Computed values

[r2SCAN meta-GGA] NbV4W in #216: lowest optical-branch frequency at the BZ center (negative for an imaginary mode) = 165.1 cm^-1
[PET-MAD-S 1.6 (machine-learned potential)] TaVSi4 in #8 (remark: without LO-TO splitting): highest Γ-point phonon frequency = 423 cm^-1
[BLYP] In2Al2As3N in Amm2: DOS near E_F (about ±0.2 eV) = 0.139 states/eV per atom
[HLE17] Ga5PAs4 in I-4: direction-averaged hole mass m_h (harmonic mean) = 0.126 mₑ
[PET-OMAD-S (machine-learned potential)] hexagonal diamond Si in P63/mmc, -2% biaxial strain in the (11-20) plane (remark: without LO-TO splitting): highest Γ-point phonon frequency = 511 cm^-1; vs experiment: unstrained Si (4-layer polytype, P63/mmc): highest zone-centre phonon = 516 cm⁻¹ (powder, Raman at room temperature)
[DFT (PBEsol)] Hg3CdS4 in #215: lowest optical-branch frequency at the BZ center (negative for an imaginary mode) = 23.46 cm^-1
[DFT (PBEsol)] Sr2Cd4AlInSi2 in C2, at 0.5 GPa: lowest optical-branch frequency at the BZ center (negative for an imaginary mode) = 49.34 cm^-1
[DFT-LDA] Cd6Se4TeS in #8 (remark: doubtful: the gap is so narrow that the bands may be crossed or inverted): calculated VBM–CBM gap = 0.10 eV
[DFT (PBEsol)] Sc6Ni2PdZn3 in #65: DOS near E_F (about ±0.4 eV) = 0.716 states/eV per atom, shear modulus (VRH average) = 44.59 GPa, Hill Young's modulus E_H = 116.3 GPa, maximum zone-centre vibrational frequency of the computational cell = 256.8 cm^-1, ΔH_mix relative to Sc2NiZn (P4/mmm) and Sc2PdZn (P4/mmm) = 5.999 meV per atom, VRH Poisson's ratio = 0.305
[HSEsol] BaSr3Ni4Si4 in #107, (100) biaxial strain, ε = +1.5%: DOS near E_F (about ±0.4 eV) = 0.514 states/eV per atom, strain-induced change in total energy = 2.362 meV per atom, mean biaxial stress (tension positive) = 1.011 GPa
[DFT (PBEsol)] ZrNbB4 in Immm: resistivity ρ at 300 K = 6.7 uOhm cm
[AFQMC] BTe in Fmm2: cohesion energy = 4.054 eV per atom
[HSE06 hybrid DFT] Fe4Ir in #87, under uniaxial strain of +1% in the [110] direction: calculated VBM–CBM gap = 0.00 eV
[r2SCAN meta-GGA] CaC2N2Se2 in C2/c, +2.4% uniaxial strain along [010]: calculated VBM–CBM gap = 3.30 eV
[DFT (PBEsol)] HfSnO4 in I41/a (remark: doubtful: the cell and its end members may not have kept one structure): ΔH_mix relative to HfO2 (P42/nmc) and SnO2 (P42/nmc) = -22.35 meV per atom
[evGW0@PBEsol] GaAl4As4P in I-4m2: calculated VBM–CBM gap = 1.81 eV
[PBEsol+U] LaLuCu2O2S2 in P4mm: volume = 15.5 Å^3/atom
[r²SCAN+rVV10] Rb2PdCuF6 in Fm-3m (remark: doubtful: the cells may be in different spin or electronic states, so their differences needn't come from the stated change): DOS near E_F (about ±0.2 eV) = 0.239 states/eV per atom
[GW (G0W0 from r²SCAN)] Sr2ZnS2F2 in P-4m2: calculated minimum direct band gap = 4.492 eV
[DD-r²SCANH] CaPb2SnTe4 in #10, under uniaxial strain of -1.2% in the [001] direction: calculated VBM–CBM gap = 0.89 eV
[PET-OMAD-S+D3(BJ) (machine-learned potential)] Pb2Zn3STe4 in #160: E_form = -0.22 eV per atom
[r²SCAN0] NaCdPO4 in I-4: calculated VBM–CBM gap = 5.98 eV
[HISS] Ga5As4Sb in #44: effective mass of electrons = 0.07 mₑ
[optB88-vdW] PtSeTe in #164: volume = 24.2 Å^3/atom